Formula & Space group & System & measured & Method & Remark & Result \\
\hline
ZrTi$_2$Si$_3$O$_{12}$ & P1 & - & - & HSE03 & - & calculated E$_{gap}$ 5.6 eV \\
CaSnHf$_2$O$_6$ & P4/mmm & with the lattice vectors of PbSnHf$_2$O$_6$ & - & HSE06@PBE & - & calculated E$_{gap}$ 4.0 eV \\
ScPbPCl$_2$ & P$\bar{6}$m2 & - & - & rVV10 & - & orientationally averaged effective hole mass (harmonic average) 1.311 m_0 \\
MoTe2 & - & sheet & - & GLLB-SC & - & calculated direct band gap 1.539 eV \\
Ag$_3$CuNi$_2$Sn$_2$ & P$\bar{4}$m2 & (001) biaxial strain, ε = +1.6% & - & SevenNet-0 (machine-learned potential) & - & E$_{strained}$ − E$_{unstrained}$ 1.325 meV per atom; average of the two in-plane principal stresses (tension taken as positive) 0.760 GPa \\
TeMoO$_6$ & P4/mmm & - & - & SevenNet-0 (machine-learned potential) & - & Hill shear modulus 106.1 GPa; Young's modulus (Voigt–Reuss–Hill average) 264.6 GPa; stiffness matrix element C11 476.8 GPa; stiffness matrix element C12 25.80 GPa; stiffness matrix element C13 16.60 GPa; stiffness matrix element C33 495.0 GPa \\
ZrNb$_3$C$_2$N$_2$ & P$\bar{3}$m1 & P$\bar{3}$m1 ordering, 12% unlike pairs & - & SevenNet-l3i5 (machine-learned potential) & - & average volume per atom 12 A^3/atom \\
Au$_2$SrSnO$_4$ & P$\bar{3}$m1 & - & - & MACE-MPA-0 (machine-learned potential) & without LO-TO splitting & highest-frequency Γ mode without LO–TO splitting 611 cm⁻¹ \\
Cu$_2$InAlO$_4$ & C2/m & - & - & PBE & - & calculated direct band gap 1.171 eV \\
wurtzite zinc(II) oxide & - & (11$\bar{2}$0) biaxial strain, ε = +3% & unstrained ZnO (P63mc): volume 11.80 Å³/atom (diffraction) & rigid-ion Morse (force field) & - & average volume per atom 12 A^3/atom \\
VAlO3 & R32 & +3% uniaxial strain along [11-20] & - & PBEsol & - & average volume per atom 9 A^3/atom \\
PbHgSSe & Pmm2 & under 1.5 GPa pressure & - & PBE+D3 & doubtful & average DOS within approximately ±0.2 eV of the Fermi level 0.220 states/eV per atom; average v$_F$ 7.063 10⁵ m/s \\
RuIr$_2$Co & C2/m & - & - & BLYP & - & net magnetic moment μ 0.3 μB per atom \\
orthorhombic dicalcium silicide & - & shear strain of +5.4% between the [100] and [010] directions & - & r2SCAN & - & lowest Γ-point phonon frequency excluding acoustic modes (imaginary reported as negative) 91.32 cm⁻¹ \\
In2AlAs3 & I-4m2 & -3% uniaxial strain along [110], other dimensions held & - & MACE-MPA-0 (machine-learned potential) & - & lowest Γ-point phonon frequency excluding acoustic modes (imaginary reported as negative) 53.18 cm⁻¹ \\
ZrZn$_3$ & Pm$\bar{3}$m & - & - & PET-MAD-S 1.6 (machine-learned potential) & - & average volume per atom 16 A^3/atom \\
Pt$_2$CuAl & P4/mmm & uniaxial strain ∥ [001]: +3.6%, transverse dimensions constant & - & MACE-MPA-0 (machine-learned potential) & - & E$_{strained}$ − E$_{unstrained}$ 12.99 meV per atom; uniaxial stress σ (positive in tension) 7.861 GPa \\
CoPd & R-3m & - & - & revPBE & doubtful: it includes the strain energy of another functional's geometry & total-energy difference E − E_P$\bar{6}$m2 6.53 meV per atom \\
NbMoS$_2$Se$_2$ & P$\bar{6}$m2 & (0001) biaxial strain, ε = -1.5% & - & rev-vdW-DF2 & - & average volume per atom 19 A^3/atom \\
Sc$_3$Si$_6$N$_{11}$ & P4bm & with the lattice vectors of Y$_3$Si$_6$N$_{11}$ & - & GFN1-xTB (tight binding) & - & calculated E$_{gap}$ 0.2 eV \\
WTaAl$_6$ & C2/m & - & - & PET-OMAD-S (machine-learned potential) & - & E$_{form}$ -0.2 eV per atom \\
ordered W$_{0.5}$Mo$_{0.5}$Se$_2$ & P$\bar{6}$m2 & +2.4% (0001) biaxial strain, out-of-plane dimension fixed & - & GFN1-xTB (tight binding) & - & electron effective mass 0.93 m_0 \\
GaAlPAs & P3m1 & (0001) biaxial strain, ε = +0.5% & - & PBEsol & - & a-axis lattice constant 3.945 Å; cell length c 12.87 Å; ρ 3.879 g cm⁻³; mean nearest-neighbour distance 2.399 Å; distance from gallium to the closest atom in its first coordination shell 2.369 Å; maximum first-shell Ga–neighbour separation r$_{max}$ 2.453 Å \\
LiAgO & F-43m & - & - & SevenNet-0 (machine-learned potential) & without LO-TO splitting & highest-frequency Γ mode without LO–TO splitting 267 cm⁻¹ \\
LiOH & P4/nmm & +1.5% uniaxial strain along [100] & unstrained LiOH (P4/nmm): refractive index 1.464 & LDA & - & one-third of the trace of the high-frequency dielectric tensor 2.425; mean long-wavelength refractive index 1.557 \\
NaAgI2O6 & Pc & - & - & PBE+rVV10L & - & calculated direct band gap 2.149 eV \\
MgZnO2 & P3m1 & +1.5% biaxial strain in the (0001) plane & MgZnO2 (alloy, P63mc): band gap 4.5 eV (film) & PBEsol & - & calculated E$_{gap}$ 1.7 eV \\
ordered Al$_{0.5}$Ga$_{0.5}$As & Pmn2$_1$ & - & - & GW (G0W0 from PBE) & - & calculated direct band gap 1.673 eV \\
ZnSnCl$_6$ & - & sheet & - & PBEsol & - & electron effective mass 1.54 m_0 \\
InAgO & P4/mmm & with the lattice vectors of InNaO & - & PBE & - & mean nearest-neighbour distance 2.306 Å; mean Ag-site bond distance (CN = 4) 2.421 Å \\
wurtzite AlN & P63mc & - & AlN (F-43m): highest zone-centre phonon 646 cm⁻¹ (film, infrared spectroscopic ellipsometry) & LDA & without LO-TO splitting & highest-frequency Γ mode without LO–TO splitting 730 cm⁻¹ \\
Pb2ZrTiO6 & P4mm & - & PbZr0.5Ti0.5O3 (tetragonal perovskite, mainly c-axis oriented, slight rhombohedral content, P4mm): static permittivity 250 (film, along c, 300 K, LCR meter) & PBE & - & total (electronic + ionic) dielectric constant 154 \\